First-principles data

bismuth disulfide (BiS₂) (No. 12); PW91; calculated direct band gap 1.217 eV
aluminum trichloride (AlCl₃) (No. 12), sheet, 2 monolayers; r²SCAN+D3(BJ); calculated direct band gap 6.172 eV
α-SnO (P4/nmm), sheet, 1 layer; DFT-PBEsol; calculated direct band gap 3.123 eV; vs experimental value: bulk SnO (P4/nmm): smallest direct gap = 2.27 eV
Li₂TaNbO₆ (No. 148), (112̄0) slab, thickness t = 10.4 Å; HSE06@PBE (remark: doubtful: the cells may differ in a second way, such as a distortion that only some of them made, so their differences needn't come from the stated change); calculated direct band gap 5.177 eV
Cs₂TiCl₄Br₂ (No. 44); hybrid DFT (HSE06); calculated direct band gap 2.872 eV
GaAlSe₃ (No. 8), (010) slab, thickness t = 3.8 Å; vdW-DF; calculated direct band gap 1.006 eV
Al₂GeSiO₇ (No. 8), (010) slab, thickness t = 7.9 Å; DFT-PBEsol; calculated direct band gap 2.960 eV
CdHgSeTe (No. 160), (112̄0) slab, thickness t = 6.7 Å; HSE06+D3(BJ); calculated direct band gap 1.688 eV
InGaAl₂N₄ (No. 8), (010) slab, thickness t = 8.1 Å; r²SCAN+D4; calculated direct band gap 1.843 eV
ordered AlP₀.₅As₀.₅ (No. 160), (112̄0) slab, thickness t = 7.9 Å; hybrid DFT (HSE06); calculated direct band gap 2.254 eV
WZ aluminium arsenide, (112̄0) slab, thickness t = 10.0 Å; hybrid DFT (HSE06); calculated direct band gap 2.417 eV; vs experimental value: bulk AlAs (F-43m): smallest direct gap = 3.02 eV (300 K)
cotunnite-type zirconium oxide (No. 62), (001) slab, thickness t = 12.9 Å; PBE0@PBE; calculated direct band gap 6.044 eV; vs experimental value: bulk ZrO2 (monoclinic, P21/c): smallest direct gap = 5.3 eV (electron energy loss spectroscopy)
In₃P₂As (No. 156), (112̄0) slab, thickness t = 4.3 Å; DFT-PBE; calculated direct band gap 1.731 eV
gallium monosulfide (GaS) (No. 186), sheet, 2 monolayers; HSE06@PBE; calculated direct band gap 3.075 eV; vs experimental value: bulk GaS (hexagonal, P63/mmc): smallest direct gap = 3.05 eV
PbTiCl₆ (No. 146), sheet, 1L; DFT (LDA); calculated direct band gap 1.938 eV
ordered MoS₁.₅Se₀.₅ (No. 11), sheet, 1L; DFT (LDA); calculated direct band gap 1.695 eV
KMgSb (No. 129), (100) slab, thickness t = 4.8 Å; HSE06@PBE; calculated direct band gap 1.611 eV
yttrium monoaluminate (YAlO₃) (No. 62), (100) slab, thickness t = 10.7 Å; HSE06@PBE; calculated direct band gap 5.235 eV
BaCO3 (Pnma), (001) surface, 8.9 Å film; GLLB-SC; calculated direct band gap 8.099 eV
Ga₃P₂As (No. 44), (010) slab, thickness t = 17.8 Å; HSE06@PBE; calculated direct band gap 1.933 eV
YNbN₂S (No. 187), (112̄0) slab, thickness t = 3.6 Å; HSE06@PBE; calculated direct band gap 2.545 eV
HfSn₃S₈ (No. 164), sheet, 3 monolayers; rVV10; calculated direct band gap 0.742 eV
SnSi₅ (No. 156), (112̄0) slab, slab thickness 4.0 Å, H-passivated; PBE0; calculated direct band gap 3.450 eV
zinc-blende InP (F-43m), (110) surface, 8.3 Å film; PBEsol+D3(BJ); calculated direct band gap 1.296 eV; vs experimental value: bulk InP (zincblende, F-43m): band gap = 1.34 eV (300 K)